Simulation summary

[r²SCAN+SOC] orthorhombic La2Ag3AuSi4 (#21): mean atomic volume = 19.6 Å^3/atom
[PBEsol] monoclinic FeNi2Te4 (#12), under biaxial strain of +3% in the (001) plane: mean atomic volume = 19.9 Å^3/atom
[HISS] monoclinic La3Y3Bi3Te2Se (#8), at p = 3 GPa: mean atomic volume = 30.3 Å^3/atom
[PBEsol] orthorhombic IrNi5 (#65), under biaxial strain of -1.5% in the (010) plane: mean atomic volume = 10.9 Å^3/atom
[LDA] cubic Ni4In5Sn3 (#215): mean atomic volume = 18.5 Å^3/atom
[MS1] cubic CdSnF6 (#225): mean atomic volume = 18.7 Å^3/atom; vs measured: CdSnF6 (R-3): volume 15.06 Å³/atom (diffraction)
[PBEsol] trigonal Ga3AlPAs3 (#156), under biaxial strain of +1% in the (0001) plane: mean atomic volume = 22.4 Å^3/atom
[r²SCAN+D3(BJ)] 1T-HfSe2 (P-3m1), +2% uniaxial strain along [0001]: mean atomic volume = 25.5 Å^3/atom
[MACE-MPA-0 (machine-learned potential)] tetragonal Cs2CaCl2I2 (#139), +1.5% uniaxial deformation along [100]: mean atomic volume = 42.5 Å^3/atom
[r2SCAN] MgCdSi2Sb4 (I-4): mean atomic volume = 30.3 Å^3/atom
[LDA] orthorhombic Al5NP3As (#44): mean atomic volume = 17.9 Å^3/atom
[HSE06] tetragonal ZrVGa (#129): mean atomic volume = 17.1 Å^3/atom